Calculated properties

Experimentally, YPd3 (Pm-3m) has a formation enthalpy of -316 kJ/mol (direct synthesis calorimetry). When L12 YPd₃ (space group Pm3̄m, no. 221) is calculated with B3LYP, the formation energy from the elements is -1.09 eV per atom.
When RhSn₂ (space group I4/mcm, no. 140) is calculated with revPBE, the formation energy from the elements is -0.36 eV per atom.
We ran revPBE on LaCuOS (space group P4/nmm) and found that its formation energy from the elements is -1.95 eV per atom.
As measured, YbAs (Fm-3m) has a formation enthalpy of -61.8 kcal/mol (NaCl structure). We ran AM05 on NaCl-type ytterbium arsenide and found that its formation energy from the elements is -1.14 eV per atom.